Simulation summary

We ran GFN1-xTB (tight binding) on 2H-WS2 (P63/mmc) (at 4.5 GPa) and found that its V/N is 16.1 Å³ per atom. As measured, WS2 (P63/mmc) at ambient pressure has a volume of 17.68 Å³/atom (diffraction).

When Cu2SiTe3 (Cmc21, No. 36) is calculated with PET-OMAD-S (machine-learned potential), the V/N is 25.6 Å³ per atom.

We ran PBEsol on Al2GaZr (I4/mmm, No. 139) (under 15 GPa) and found that its D(E) averaged from about 0.2 eV below to about 0.2 eV above E_F is 0.296 states/eV per atom and its mean Fermi velocity ⟨v_F⟩ is 6.710 10⁵ m/s.

We ran LDA on InYCO (R-3m, No. 166) and found that its hole effective mass (harmonic mean over directions) is 0.271 m_0.

We ran HSE06 on MgGa2Se4 (I-4) and found that its Θ_D (elastic) is 243.3 K.

We ran PBEsol on Ba2Ga3Sn (Pmm2) and found that its lowest optical-branch frequency at the BZ center (negative for an imaginary mode) is 33.00 cm^-1.

We ran rigid-ion Morse (force field) on TiSiO4 (C2221) (remark: without LO-TO splitting) and found that its highest Γ-point phonon frequency is 1057 cm^-1.

We ran PBEsol on Pb5Sn3O12 (P1, No. 1) ((001) in-plane biaxial strain of +0.5%) and found that its lowest optical-branch frequency at the BZ center (negative for an imaginary mode) is 41.86 cm^-1.

We ran PBEsol on Al3Zn2 (R-3m, No. 166) and found that its room-temperature resistivity is 4.9 micro-ohm cm.

We ran PET-OMat-S (machine-learned potential) on Zn4Be4S7Se (P3m1, No. 156) (remark: without LO-TO splitting) and found that its highest Γ-point phonon frequency is 608 cm^-1.

When HfZrN2O (I4mm) is calculated with r²SCAN0, the computed min. direct gap is 4.248 eV.

We ran rev-vdW-DF2 on In3B4P4As3 (R3m) (remark: doubtful: it includes the strain energy of another functional's geometry) and found that its E_form is -0.08 eV/atom.

When Au2ZrSr (P4/mmm, No. 123) (lattice fixed to that of SrZrPd2) is calculated with r2SCAN, the ⟨d_NN⟩ is 2.974 Å and the ⟨d_NN⟩ (Au site, 5-fold coordination) is 2.900 Å.

When PtCaSe6 (P-1, No. 2) is calculated with HSE06, the computed min. direct gap is 1.294 eV.

When GaCo2Ge (Fm-3m, No. 225) ((001) in-plane biaxial strain of +3%) is calculated with r2SCAN, the magnetization M is 0.37 μB per atom.

We ran HISS on NbTiPb2O6 (P4/mmm, No. 123) (+2% biaxial strain parallel to (001), zero out-of-plane strain) (remark: without LO-TO splitting) and found that its highest Γ-point phonon frequency is 597 cm^-1.